{"compound": "Sn5Te6", "space_group": "C2/m", "system": "Sb substituting for Sn (site 1 of 3), 1 in 15", "method": "optB88-vdW", "remark": "doubtful: it includes the strain energy of another functional's geometry", "substitution energy [eV]": 0.28}
{"compound": "monoclinic WSSe", "space_group": "Pm", "method": "HSE06+D3(BJ)", "computed band gap [eV]": 1.45, "measured": "WSSe (P3m1): optical gap = 1.9 eV (film, 1 layer, 0 K, photoluminescence)"}
{"compound": "triclinic In₅AlN₅As", "space_group": "P1", "system": "neutral In-site vacancy (V_In) (site 3 of 5), 24-site supercell", "method": "DFT (LDA)", "remark": "doubtful: a missing or small moment may come from starting with too little spin, or none", "density of states within about 0.4 eV of the Fermi level [states/eV per atom]": 0.326}
{"compound": "triclinic Li₄Ge₂S₃O₃", "space_group": "P1", "method": "DFT-r2SCAN", "hole mass (harmonic mean over directions) [m_e]": 0.822, "energy of mixing from Li2GeO3 and Li2GeS3 in the Imm2 structure [meV/atom]": 147.8}
{"compound": "hexagonal RbAmCO₅", "space_group": "P6₃/mmc", "system": "neutral C-site vacancy (V_C), 48-atom supercell, referenced to the pure elements", "method": "DFT-HSE06", "remark": "doubtful: it includes the strain energy of another functional's geometry", "defect formation energy [eV]": 9.64}
{"compound": "orthorhombic K₂AgVSe₄(100)", "space_group": "Fddd", "system": "7.3 Å slab", "method": "DFT-HSE06", "net moment [μB/atom]": 0.10}
{"compound": "UIr2Si2", "space_group": "I4/mmm", "system": "Hf substituting for U, 1 in 6", "method": "DFT-PBEsol", "density of states within about 0.4 eV of the Fermi level [states/eV per atom]": 1.222, "spin polarisation near the Fermi level [%]": 13.70, "net spin moment of the cell [μB]": 2.383, "largest spin moment on one atom [μB]": 1.718}
{"compound": "trigonal WSi₂C₃", "space_group": "P3m1", "system": "C-site P (P_C) (next to 4 Si), 1 of 12 replaced", "method": "DFT-r2SCAN", "lattice constant a [Å]": 3.137, "lattice constant c [Å]": 8.225, "mean distance from the doped site to its 4 nearest neighbours [Å]": 2.190, "change in volume per atom [%]": 4.281}
{"compound": "tetragonal CaTeO₄ (calcium tellurate)", "space_group": "I4₁/a", "system": "neutral O-site vacancy (V_O), 24-atom supercell, referenced to the pure elements", "method": "DFT-PBEsol", "defect formation energy [eV]": 0.99}
{"compound": "monoclinic ordered W₀.₂₅Mo₀.₇₅S₀.₅Te₁.₅", "space_group": "Cm", "system": "neutral S-site vacancy (V_S) (next to 3 Mo), 24-site supercell", "method": "DFT-HSE06", "computed widest gap near the Fermi level [eV]": 0.282, "computed gap between filled and empty levels [eV]": 0.282}
{"compound": "LiCa2TcH6", "space_group": "Fm-3m", "system": "Fe substituting for Tc, 1 in 4", "method": "PBEsol+SOC", "net spin moment of the cell [μB]": 1.001, "largest spin moment on one atom [μB]": 0.738, "largest orbital moment on one atom, in size [μB]": 0.022}
{"compound": "Al4NP3", "space_group": "R3m", "method": "BEEF-vdW", "hole mass (harmonic mean over directions) [m_e]": 0.398}
{"compound": "rhombohedral La₂CoRhO₆(112̄0)", "space_group": "R3̄", "system": "11.2 Å slab", "method": "DFT-HSE06", "electron affinity [eV]": 4.27}
{"compound": "ZrS3", "space_group": "P21/m", "system": "V substituting for Zr, 1 in 8", "method": "HSE06+D3(BJ)", "remark": "doubtful: the k-points may have missed a band edge, or a crossing of bands", "computed widest gap near the Fermi level [eV]": 1.923, "computed gap between filled and empty levels [eV]": 1.923, "measured": "undoped ZrS3 (ZrSe3 type, P21/m): optical gap = 2.2 eV (optical absorption)"}
{"compound": "trigonal CoNi₂", "space_group": "P3̄m1", "method": "DFT-PBEsol", "energy of formation [eV/atom]": 0.00}
{"compound": "monoclinic Cd₃Zn₃S₂Se₄", "space_group": "Pm", "system": "S-site P (P_S) (next to 2 Cd and 2 Zn), 1 of 4 replaced", "method": "DFT-r2SCAN", "lattice constant a [Å]": 7.056, "lattice constant b [Å]": 4.088, "lattice constant c [Å]": 10.20, "mean distance from the doped site to its 4 nearest neighbours [Å]": 2.400, "change in volume per atom [%]": 0.037}
{"compound": "rhombohedral Zn₃V₂O₈ (zinc orthovanadate)", "space_group": "R3̄m", "method": "DFT-HSE06", "shear modulus (Hill average) [GPa]": 51.09, "Young's modulus (Hill average) [GPa]": 135.6, "elastic constant C11 [GPa]": 189.4, "elastic constant C12 [GPa]": 93.72, "elastic constant C13 [GPa]": 93.81, "elastic constant C33 [GPa]": 240.3}
{"compound": "1T-niobium ditelluride", "system": "Te-site Bi (Bi_Te), doped with 25% bismuth", "method": "r2SCAN+D3(BJ)", "lattice constant a [Å]": 3.617, "lattice constant c [Å]": 7.101, "mean distance from the doped site to its 3 nearest neighbours [Å]": 2.995, "change in volume per atom [%]": -0.452}
{"compound": "Hf2Pd3In", "space_group": "P-3m1", "method": "DFT-r2SCAN", "energy of formation [eV/atom]": -0.70}
{"compound": "WC-type tantalum nitride", "system": "Ta-site Ni (Ni_Ta), 1 of 18 replaced", "method": "DFT-r2SCAN", "density of states within about 0.4 eV of the Fermi level [states/eV per atom]": 0.130}
{"compound": "cubic NiSn₂", "space_group": "Fm3̄m", "system": "neutral H in an interstitial position (Hᵢ), 24-site supercell", "method": "r2SCAN+SOC", "density of states within about 0.4 eV of the Fermi level [states/eV per atom]": 0.351}
{"compound": "In3Ga5TeSe7", "space_group": "P3m1", "system": "neutral In vacancy (site 2 of 3), 48-atom cell, from the pure elements", "method": "MACE-MPA-0+D3(BJ) (machine-learned potential)", "defect formation energy [eV]": 1.86}
{"compound": "monoclinic ordered Sc₀.₅Al₀.₅N", "space_group": "Pm", "method": "B3PW91", "computed widest gap near the Fermi level [eV]": 2.211, "computed gap between filled and empty levels [eV]": 2.211}
{"compound": "CaMn2NAs", "space_group": "Cmcm", "system": "neutral Mn-on-As antisite, 30-atom cell", "method": "DFT-HSE06", "computed gap between filled and empty levels [eV]": 0.000, "net spin moment of the cell [μB]": 6, "largest spin moment on one atom [μB]": 4.245}
{"compound": "tetragonal ordered In₀.₂Al₀.₈N(100)", "space_group": "I4̄", "system": "14.2 Å slab", "method": "DFT-HSE06", "electron affinity [eV]": 4.53}
{"compound": "tetragonal Ca₃Pd₄Al₄", "space_group": "I4̄2m", "system": "neutral Pd-site vacancy (V_Pd), 33-atom supercell, referenced to the pure elements", "method": "DFT-PBEsol", "defect formation energy [eV]": 1.67}
{"compound": "orthorhombic OsRuAl₄", "space_group": "Pmc2₁", "method": "HISS", "density of states within about 0.4 eV of the Fermi level [states/eV per atom]": 0.275}
{"compound": "monoclinic Nb₂Se(100)", "space_group": "C2/m", "system": "13.9 Å slab", "method": "MS0", "remark": "doubtful: it includes the strain energy of another functional's geometry", "surface energy [J/m2]": 0.95}
{"compound": "triclinic TeBr₄ (tellurium tetrabromide)", "space_group": "P1̄", "system": "neutral Li in an interstitial position (Liᵢ), Br-rich environment, 30 atoms per supercell", "method": "PET-OMat-S+D3(BJ) (machine-learned potential)", "defect formation energy [eV]": -2.67}
{"compound": "orthorhombic KSrNb₂O₆", "space_group": "Cmmm", "system": "O-site Se (Se_O) (site 2 of 2), 1 of 18 replaced", "method": "HSEsol", "density of states within about 0.4 eV of the Fermi level [states/eV per atom]": 0.157}
{"compound": "rhombohedral RhNiSi₄(112̄0)", "space_group": "R3̄m", "system": "5.8 Å slab", "method": "DFT-PBEsol", "density of states within about 0.2 eV of the Fermi level [states/eV per atom]": 0.554}
{"compound": "tetragonal ordered Si₀.₂₅Ge₀.₇₅S₂", "space_group": "I4̄2m", "method": "MACE-MPA-0+D3(BJ) (machine-learned potential)", "volume [Å³/atom]": 21.7}